Simulation summary

monoclinic SnGeS2Se2 in Pm, No. 6, +2.4% uniaxial strain along [001] by PET-OMAD-S+D3(BJ) (machine-learned potential) → lowest optical phonon frequency at Γ (imaginary shown as negative) 78.85 cm^-1
rutile GeO2, +2% uniaxial strain along [100] by DFT-PBE → computed E_gap 1.62 eV; vs observed: unstrained GeO2 (rutile, P42/mnm): band gap 4.68 eV (10 K, optical absorption)
monoclinic CsH2AsO4 in P2_1, No. 4 by DFT-PBE → electron effective mass 0.57 m_0
rock-salt GaTe by rev-vdW-DF2 → E_f -0.23 eV/atom; vs observed: GaTe (C2/m): formation enthalpy -78.8 kJ/mol (298 K, calorimetry)
cubic NaI in Fm-3m, No. 225 by DFT-HSE06 → computed E_gap 4.71 eV; vs observed: band gap 5.9 eV (at an uncertain temperature)
rhombohedral AlGa3Zn2O8 in R-3m, No. 166, +1.5% biaxial strain in the (0001) plane by DFT-PBEsol → computed minimum vertical band gap 2.657 eV
tetragonal AlAsS2Se2 in P-4, No. 81, +1% uniaxial strain along [110] by HSE06@PBE → computed minimum vertical band gap 1.960 eV
orthorhombic VRb2PAs in Immm, No. 71 by DFT-PBE (remark: doubtful: it includes the strain energy of another functional's geometry) → E_f -0.11 eV/atom
monoclinic ordered Ge0.5Si2.5N4 in Pm, No. 6, -2% biaxial strain in the (001) plane by MACE-MPA-0+D3(BJ) (machine-learned potential) → strain energy Es 12.40 meV atom⁻¹, mean biaxial stress (tension positive) -9.490 GPa
rutile TaO2, at 6 GPa by DFT-PBEsol → V/N 11.4 Å^3/atom; vs observed: TaO2 (I41/a) at ambient pressure: volume 11.31 Å³/atom (diffraction)
monoclinic AlIn3Sc3N7 in Cm, No. 8 by DFT-r2SCAN → V/N 11.6 Å^3/atom
rhombohedral MgHgPb3Te5 in R3m, No. 160 by revPBE → V/N 33.5 Å^3/atom
trigonal Sn2ZnNi in P-3m1, No. 164, -0.5% biaxial strain in the (11-20) plane by DFT-PBEsol → relative change in the (11-20) interplanar spacing 0.481 %
trigonal AlGa2As2Sb in P3m1, No. 156 by DFT (LDA) → E_f -0.28 eV/atom
wurtzite CdS, -2.4% uniaxial strain along [0001] by PBE+D3 → strain energy Es 2.949 meV atom⁻¹, uniaxial stress σ (positive in tension) -1.407 GPa
Ag2NiSn in Fm-3m by DFT-PBEsol → computed E_gap 0.00 eV